Ga2AlB6 in R-3m, #166 was studied in r²SCAN-L, where its atomic volume equals 9.1 Å³/atom.
Within PET-OMAD-S (machine-learned potential), ordered Ga0.75Al0.25Sb in P-43m, #215 (at 2 GPa) is found to have an atomic volume of 27.6 Å³/atom.
Within AM05, VTiSi in P4/nmm, #129 (+1% uniaxial strain along [100]) is found to have an atomic volume of 14.0 Å³/atom.
Within AM05, Al4Sb3As in R-3m is found to have an atomic volume of 21.7 Å³/atom.
Within r2SCAN, SnTiCaBaO6 in F-43m, #216 is found to have an atomic volume of 12.8 Å³/atom.
Within PET-OMAD-S (machine-learned potential), ordered Cd0.25Zn0.75Se0.25Te0.75 in Amm2, #38 is found to have an atomic volume of 28.0 Å³/atom.
CuPt-ordered InAs0.5Sb0.5 was studied in SG4, where its atomic volume equals 31.3 Å³/atom.
Within rVV10, PbCa2Br6 in C2/m, #12 (+1.2% biaxial strain in the (001) plane) is found to have an atomic volume of 34.0 Å³/atom.
Within PBEsol, ordered Na0.75Li0.25HSe in P1, #1 is found to have an atomic volume of 22.4 Å³/atom.
Within PBEsol, BaP3 in C2/m, #12 (+3% biaxial strain in the (100) plane) is found to have an atomic volume of 24.7 Å³/atom.
Within optB88-vdW, Ru3Ta2 in Fmmm, #69 is found to have an atomic volume of 15.9 Å³/atom.
Within PBEsol, rock-salt CaO in Fm-3m (at 12 GPa) is found to have an atomic volume of 12.5 Å³/atom. Experiment gives CaO (Fm-3m) at ambient pressure a volume of 13.94 Å³/atom (298 K, diffraction).
gamma'-MoC (at 12 GPa) was studied in PBEsol, where its atomic volume equals 9.9 Å³/atom.
wurtzite BeS in P6_3mc, #186 was studied in AM05, where its atomic volume equals 14.2 Å³/atom.
ordered Mg0.6Zn0.4O in R-3m, #166 (at 4 GPa) was studied in PBEsol, where its atomic volume equals 9.3 Å³/atom.
CuZnPt2Ba4Sb4 in Imm2, #44 (-3% uniaxial strain along [001]) was studied in PET-OMat-S (machine-learned potential), where its atomic volume equals 30.5 Å³/atom.
Within rMS-RPBEl, BiLa2 in I4/mmm, #139 is found to have an atomic volume of 34.0 Å³/atom.
Within r2SCAN, Ag2CdSiS4 in Pmn21 (+1.2% biaxial strain in the (010) plane) is found to have an atomic volume of 22.5 Å³/atom.
Within PET-OMat-S (machine-learned potential), ordered Sn0.25Si0.75 in Pmmn, #59 (-3% uniaxial strain along [010]) is found to have an atomic volume of 23.4 Å³/atom.
Ge3C in Imm2 was studied in r2SCAN, where its atomic volume equals 17.2 Å³/atom.
Ca2AuO2Br in R-3m was studied in LDA, where its atomic volume equals 18.7 Å³/atom.
CuK2Cl in Cmcm, #63 was studied in r2SCAN, where its atomic volume equals 32.3 Å³/atom.
Pt3HfS8 in P-3m1, #164 (+1.5% biaxial strain in the (0001) plane) was studied in HSE06+D3(BJ), where its atomic volume equals 18.3 Å³/atom.
HgAgNaGeSSe3 in P1, #1 (-2% biaxial strain in the (010) plane) was studied in r2SCAN, where its atomic volume equals 26.1 Å³/atom.
InPd5Ge in P4/mmm, #123 was studied in PBEsol, where its atomic volume equals 15.8 Å³/atom.
NiPtIr2 in Pmmm, #47 was studied in vdW-DF-C09, where its atomic volume equals 13.5 Å³/atom.
BN in F-43m, #216 (+2% uniaxial strain along [001]) was studied in PBEsol, where its atomic volume equals 5.9 Å³/atom. Measurements on unstrained BN (F-43m) find a volume of 5.91 Å³/atom (diffraction).
Ga2AlB3N2P4 in Cm was studied in HSE06, where its atomic volume equals 13.1 Å³/atom.
Within PBEsol, InGa3SbAs3 in Amm2 (at 2 GPa) is found to have an atomic volume of 24.7 Å³/atom.
K6Cd3O in C2/m was studied in LDA, where its atomic volume equals 34.4 Å³/atom.
NaDyS2 in R-3m (+1% biaxial strain in the (11-20) plane) was studied in MACE-MPA-0 (machine-learned potential), where its atomic volume equals 23.6 Å³/atom.
Within rev-vdW-DF2, PbIr in P6_3/mmc, #194 is found to have an atomic volume of 22.1 Å³/atom. Experimentally, it has a volume of 19.21 Å³/atom (diffraction).